Formula	Space group	System	Method	Result	experiment
hafnium zirconium vanadium nitride Hf₂ZrVN₄	No. 47	constrained to the Hf₂ZrTiN₄ lattice	PBEsol	net magnetization 0.15 μB/atom	-
intermetallic VSn	No. 191	-	PBEsol	cell volume per atom 19.3 A^3/atom	-
zinc oxide ZnO	-	-	LAK	computed E_g (direct) 1.478 eV	band gap 3.37 eV (powder, 10 K, photoluminescence)
Nb	No. 70	P = 3 GPa	HSE06	computed energy gap 0.00 eV	Nb (phase not stated) at ambient pressure: band gap 0 eV (a metal, no gap)